Compound	Space group	Theory	Result	lab value
AgCuCdSnS4	I-4	HSE06	computed least direct gap 1.19 eV; computed band gap with spin-orbit coupling 1.17 eV; density 4.78 g/cm³; energy above competing phases 6 meV/atom	-
cubic Pd1 S1 Sn1	#198	HSE06	computed least direct gap 0.69 eV; computed band gap with spin-orbit coupling 0.31 eV	-
Cu3TaTe2Se2	Cmm2	HSE06	computed least direct gap 2.37 eV; computed band gap with spin-orbit coupling 1.74 eV	-
monoclinic Ge1 Pb1 S3	#14	HSE06	computed least direct gap 2.88 eV	band gap 2.57 eV (monoclinic)
rhombohedral In1 Se3 Si1	#148	HSE06	computed least direct gap 2.10 eV	-
NaOCN	R3m	HSE06+D3	computed least direct gap 6.20 eV; density 1.98 g/cm³; energy above competing phases 118 meV/atom	density 1.937 g/cm³ (F5_1 type)
monoclinic tristrontium magnesium disilicate	#15	HSE06	computed least direct gap 6.58 eV	Sr3MgSi2O8 (monoclinic P21/a, P21/c): band gap 5.96 eV (powder, diffuse reflectance spectroscopy)
trigonal Cd5 S1 Se4	#156	HSE06	computed least direct gap 1.54 eV	-